Simulation summary

tetragonal Ta$_3$Pt$_2$ (I4/mmm) by MACE-MPA-0 (machine-learned potential) => C$_{44}$ 97.84 GPa, ν$_{VRH}$ 0.320, polycrystalline longitudinal sound velocity 4.087 km/s, S-wave velocity of the polycrystalline material 2.103 km/s, elastic-constant Debye temperature T$_D$ 273.0 K
rhombohedral MgCd$_3$S$_2$Se$_2$ (R3m) by PET-MAD-S 1.6 (machine-learned potential) => C$_{44}$ 34.50 GPa, ν$_{VRH}$ 0.289, polycrystalline longitudinal sound velocity 4.537 km/s, S-wave velocity of the polycrystalline material 2.470 km/s, elastic-constant Debye temperature T$_D$ 297.6 K
tetragonal Ni$_5$GaP (P4/mmm), lattice fixed to that of Pd$_5$GaP by MACE-MPA-0 (machine-learned potential) => C$_{44}$ 21.33 GPa, ν$_{VRH}$ 0.096, polycrystalline longitudinal sound velocity 2.779 km/s, S-wave velocity of the polycrystalline material 1.857 km/s, elastic-constant Debye temperature T$_D$ 244.2 K
rhombohedral Hf$_2$V$_3$Rh (R$\bar{3}$m) by SevenNet-0 (machine-learned potential) => C$_{44}$ 19.13 GPa, ν$_{VRH}$ 0.430, polycrystalline longitudinal sound velocity 4.412 km/s, S-wave velocity of the polycrystalline material 1.550 km/s, elastic-constant Debye temperature T$_D$ 205.9 K
TiFe4Ir (F-43m) by r2SCAN (remark: doubtful) => C$_{44}$ 103.2 GPa, largest atomic spin magnetic moment 2.714 μB, M$_{orb}$ for the most magnetic atomic species 0.083 μB, ν$_{VRH}$ 0.296, polycrystalline longitudinal sound velocity 5.562 km/s, S-wave velocity of the polycrystalline material 2.994 km/s
Rb2InH5 (P4/mmm), on the lattice of K2InH5 by PET-OMAD-S (machine-learned potential) => C$_{44}$ 19.41 GPa, ν$_{VRH}$ 0.240, polycrystalline longitudinal sound velocity 3.467 km/s, S-wave velocity of the polycrystalline material 2.028 km/s, elastic-constant Debye temperature T$_D$ 259.5 K
Ga3AlNAs3 (P3m1) by PET-OMat-S (machine-learned potential) => C$_{44}$ 32.87 GPa, ν$_{VRH}$ 0.300, empirical Vickers hardness estimate 4.842 GPa, polycrystalline longitudinal sound velocity 4.851 km/s, S-wave velocity of the polycrystalline material 2.591 km/s, elastic-constant Debye temperature T$_D$ 314.2 K
MgZr8 (P6/mmm) by MACE-MPA-0 (machine-learned potential) => C$_{44}$ 28.33 GPa, ν$_{VRH}$ 0.318, polycrystalline longitudinal sound velocity 4.713 km/s, S-wave velocity of the polycrystalline material 2.434 km/s, elastic-constant Debye temperature T$_D$ 285.7 K
tetragonal Pt$_{12}$Ni$_2$Ru (I4/m) by SevenNet-0 (machine-learned potential) => C$_{44}$ 84.99 GPa, ν$_{VRH}$ 0.400, polycrystalline longitudinal sound velocity 3.860 km/s, S-wave velocity of the polycrystalline material 1.577 km/s, elastic-constant Debye temperature T$_D$ 215.6 K
rhombohedral PtNi$_2$Sn$_4$ (R$\bar{3}$m) by SevenNet-l3i5 (machine-learned potential) => C$_{44}$ 31.46 GPa, ν$_{VRH}$ 0.374, polycrystalline longitudinal sound velocity 3.792 km/s, S-wave velocity of the polycrystalline material 1.702 km/s, elastic-constant Debye temperature T$_D$ 211.6 K
trigonal InAlPBi (P3m1) by PET-OMat-S (machine-learned potential) => C$_{44}$ 14.46 GPa, ν$_{VRH}$ 0.356, polycrystalline longitudinal sound velocity 3.270 km/s, S-wave velocity of the polycrystalline material 1.545 km/s, elastic-constant Debye temperature T$_D$ 168.5 K
tetragonal CdZnHfSe$_4$ (I$\bar{4}$) by PET-OMat-S (machine-learned potential) => C$_{44}$ 16.37 GPa, ν$_{VRH}$ 0.275, polycrystalline longitudinal sound velocity 2.673 km/s, S-wave velocity of the polycrystalline material 1.490 km/s, elastic-constant Debye temperature T$_D$ 160.6 K
CuGa4MnSe8 (R3m) by PET-OMat-S (machine-learned potential) => C$_{44}$ 18.64 GPa, ν$_{VRH}$ 0.349, polycrystalline longitudinal sound velocity 4.028 km/s, S-wave velocity of the polycrystalline material 1.938 km/s, elastic-constant Debye temperature T$_D$ 231.1 K
rhombohedral NaBiS$_2$ (R3m) by PET-OMat-S (machine-learned potential) => C$_{44}$ 5.61 GPa, ν$_{VRH}$ 0.336, polycrystalline longitudinal sound velocity 3.445 km/s, S-wave velocity of the polycrystalline material 1.714 km/s, elastic-constant Debye temperature T$_D$ 195.9 K
tetragonal VNi$_5$Cu$_2$ (I4/mmm) by MACE-MPA-0 (machine-learned potential) => C$_{44}$ 121.8 GPa, ν$_{VRH}$ 0.284, polycrystalline longitudinal sound velocity 5.950 km/s, S-wave velocity of the polycrystalline material 3.267 km/s, elastic-constant Debye temperature T$_D$ 481.9 K
rhombohedral YSc$_2$Ga$_2$N$_5$ (R3m) by PET-OMAD-S (machine-learned potential) => C$_{44}$ 70.53 GPa, ν$_{VRH}$ 0.320, polycrystalline longitudinal sound velocity 7.169 km/s, S-wave velocity of the polycrystalline material 3.690 km/s, elastic-constant Debye temperature T$_D$ 552.4 K
tetragonal Ca$_2$ZrTiO$_6$ (P4/mmm) by rigid-ion Morse (force field) => C$_{44}$ 79.65 GPa, ν$_{VRH}$ 0.264, polycrystalline longitudinal sound velocity 8.801 km/s, S-wave velocity of the polycrystalline material 4.987 km/s, elastic-constant Debye temperature T$_D$ 705.0 K
trigonal MgCd$_5$S$_4$Te$_2$ (P3m1) by BEEF-vdW => C$_{44}$ 11.96 GPa, ν$_{VRH}$ 0.354, polycrystalline longitudinal sound velocity 3.650 km/s, S-wave velocity of the polycrystalline material 1.737 km/s, elastic-constant Debye temperature T$_D$ 188.2 K
tetragonal MgGeS$_2$ (P4/mmm) by PET-MAD-S 1.6 (machine-learned potential) => C$_{44}$ 36.25 GPa, ν$_{VRH}$ 0.234, polycrystalline longitudinal sound velocity 6.068 km/s, S-wave velocity of the polycrystalline material 3.574 km/s, elastic-constant Debye temperature T$_D$ 441.9 K
tetragonal La$_2$Ni$_4$PdSi$_3$ (P$\bar{4}$m2) by SevenNet-l3i5 (machine-learned potential) => C$_{44}$ 21.20 GPa, ν$_{VRH}$ 0.398, polycrystalline longitudinal sound velocity 4.647 km/s, S-wave velocity of the polycrystalline material 1.916 km/s, elastic-constant Debye temperature T$_D$ 254.6 K
rhombohedral AgNi$_2$IO$_6$ (R3) by PET-OMat-S (machine-learned potential) (remark: not the ground state) => C$_{44}$ 24.95 GPa, ν$_{VRH}$ 0.359, polycrystalline longitudinal sound velocity 5.209 km/s, S-wave velocity of the polycrystalline material 2.442 km/s, elastic-constant Debye temperature T$_D$ 357.9 K
trigonal BaEuIrZn$_6$ (P3m1) by PET-OMat-S (machine-learned potential) (remark: doubtful: it relaxed to a cell whose proportions differ from the given one's by over 8%) => C$_{44}$ 12.85 GPa, ν$_{VRH}$ 0.359, polycrystalline longitudinal sound velocity 2.811 km/s, S-wave velocity of the polycrystalline material 1.319 km/s, elastic-constant Debye temperature T$_D$ 160.0 K
MgHg2ZnSe4 (R3m) by PBEsol => C$_{44}$ 13.71 GPa, ν$_{VRH}$ 0.362, polycrystalline longitudinal sound velocity 3.412 km/s, S-wave velocity of the polycrystalline material 1.587 km/s, elastic-constant Debye temperature T$_D$ 178.3 K
tetragonal SrPtCd$_6$ (P4/mmm) by MACE-MPA-0 (machine-learned potential) => C$_{44}$ 11.64 GPa, ν$_{VRH}$ 0.370, polycrystalline longitudinal sound velocity 2.595 km/s, S-wave velocity of the polycrystalline material 1.178 km/s, elastic-constant Debye temperature T$_D$ 133.4 K
Sr2SnTe3 (P-3m1) by MACE-MPA-0 (machine-learned potential) => C$_{44}$ 29.56 GPa, ν$_{VRH}$ 0.256, polycrystalline longitudinal sound velocity 3.533 km/s, S-wave velocity of the polycrystalline material 2.023 km/s, elastic-constant Debye temperature T$_D$ 201.7 K
tetragonal RbLiZnTe$_2$ (I$\bar{4}$m2) by PET-OMAD-S (machine-learned potential) => C$_{44}$ 10.55 GPa, ν$_{VRH}$ 0.260, polycrystalline longitudinal sound velocity 2.924 km/s, S-wave velocity of the polycrystalline material 1.664 km/s, elastic-constant Debye temperature T$_D$ 180.0 K
rhombohedral Co$_2$Ru$_2$Ni$_3$ (R3m) by SevenNet-l3i5 (machine-learned potential) => C$_{44}$ 66.31 GPa, ν$_{VRH}$ 0.318, polycrystalline longitudinal sound velocity 5.514 km/s, S-wave velocity of the polycrystalline material 2.848 km/s, elastic-constant Debye temperature T$_D$ 414.8 K
tetragonal TaTi$_5$Pt$_2$ (P$\bar{4}$m2), lattice fixed to that of TaTi$_5$Fe$_2$ by PET-OMat-S (machine-learned potential) => C$_{44}$ 77.49 GPa, ν$_{VRH}$ 0.322, polycrystalline longitudinal sound velocity 5.556 km/s, S-wave velocity of the polycrystalline material 2.850 km/s, elastic-constant Debye temperature T$_D$ 384.8 K
tetragonal Zn$_2$GeO$_4$ (I$\bar{4}$2d) by rigid-ion Morse (force field) => C$_{44}$ 67.91 GPa, ν$_{VRH}$ 0.361, polycrystalline longitudinal sound velocity 5.890 km/s, S-wave velocity of the polycrystalline material 2.750 km/s, elastic-constant Debye temperature T$_D$ 402.2 K
Co3Pt5 (P4/mmm) by PET-OMat-S (machine-learned potential) => C$_{44}$ 101.4 GPa, ν$_{VRH}$ 0.292, polycrystalline longitudinal sound velocity 4.242 km/s, S-wave velocity of the polycrystalline material 2.297 km/s, elastic-constant Debye temperature T$_D$ 316.7 K
hexagonal diamond Si (P6$_3$/mmc) by CHGNet 0.3.0 (machine-learned potential) => C$_{44}$ 46.73 GPa, ν$_{VRH}$ 0.266, empirical Vickers hardness estimate 7.079 GPa, polycrystalline longitudinal sound velocity 8.006 km/s, S-wave velocity of the polycrystalline material 4.520 km/s, elastic-constant Debye temperature T$_D$ 548.5 K; vs experiment: Si (Fd-3m): Poisson's ratio 0.223, Vickers hardness 12 GPa, longitudinal speed of sound 9 km/s (anisotropic), transverse speed of sound 5.34 km/s; Si (diamond type, Fd-3m): Debye temperature 625 K
tetragonal ScAsTe (P4/nmm) by PET-OMAD-S (machine-learned potential) => C$_{44}$ 33.34 GPa, ν$_{VRH}$ 0.292, polycrystalline longitudinal sound velocity 4.503 km/s, S-wave velocity of the polycrystalline material 2.440 km/s, elastic-constant Debye temperature T$_D$ 292.4 K